Computed values

DFT (PBE) gives monoclinic magnesium disulfate [#4] a volume of 14.2 Å³/atom. r2SCAN meta-GGA gives orthorhombic Sr₃Bi₂Mn₂O₉ [#44] a volume of 14.7 Å³/atom. r2SCAN meta-GGA predicts that orthorhombic NbPO₄ [#63] has a volume of 11.3 Å³/atom. As measured, BiOF (P4/nmm) has a volume of 14.66 Å³/atom (diffraction). r²SCAN+D4 predicts that BiOF [P31m] has a volume of 15.0 Å³/atom. When LiClO4 (Pnma) is measured, the volume is 11.91 Å³/atom (173 K, diffraction). rev-vdW-DF2 predicts that LiClO4 [Cmcm] has a volume of 11.5 Å³/atom. r²SCAN+U predicts that KCoMn2O6 [C2/m] has a volume of 13.4 Å³/atom. Measurements on NbTe2 (C2/m) find a volume of 26.20 Å³/atom (diffraction). r²SCAN+rVV10 gives NbTe2 [P2/m] a volume of 27.2 Å³/atom. DFT (PBE) gives tetragonal ScHfSi [#139] a volume of 20.0 Å³/atom. r2SCAN meta-GGA predicts that triclinic TaReO₂(PO₄)₂ [#2] has a volume of 12.4 Å³/atom. r2SCAN meta-GGA gives orthorhombic LaNiSn₂ [#63] a volume of 23.6 Å³/atom. r2SCAN meta-GGA predicts that Li9Cr2N7 [C2] has a volume of 9.6 Å³/atom. In the lab, KAlH4 (I41/a) shows a volume of 15.62 Å³/atom (diffraction). r2SCAN meta-GGA predicts that orthorhombic potassium tetrahydroaluminate [#63] has a volume of 17.6 Å³/atom. r2SCAN meta-GGA gives Zr2TlGe2Te2 [I4/mmm] a volume of 24.3 Å³/atom. r2SCAN meta-GGA gives Ca6MoTeO12 [R-3] a volume of 13.9 Å³/atom. r²SCAN+D4 gives orthorhombic PSCl₃ [#62] a volume of 30.9 Å³/atom. PBE+U gives monoclinic NiFe(PO₄)F [#15] a volume of 11.9 Å³/atom. r²SCAN+rVV10 predicts that Cu2IO6 [C2] has a volume of 10.6 Å³/atom. DFT (PBE) gives Sc2V3C5 [C2/m] a volume of 10.2 Å³/atom. DFT (PBE) gives hexagonal Sc₃Ni₂Si₄ [#189] a volume of 15.9 Å³/atom. As measured, InSeI (I41/a) has a volume of 36.45 Å³/atom (diffraction). r2SCAN meta-GGA predicts that rhombohedral indium selenide iodide [#160] has a volume of 35.8 Å³/atom. r²SCAN+rVV10 predicts that cubic CsAg₃TiO₄ [#215] has a volume of 20.2 Å³/atom. r2SCAN meta-GGA predicts that orthorhombic CoVO₃ [#33] has a volume of 10.3 Å³/atom. r2SCAN meta-GGA gives Pt2HfGe [P63/mmc] a volume of 17.1 Å³/atom. r²SCAN+U gives monoclinic Li₂CuFeO₄ [#11] a volume of 8.8 Å³/atom.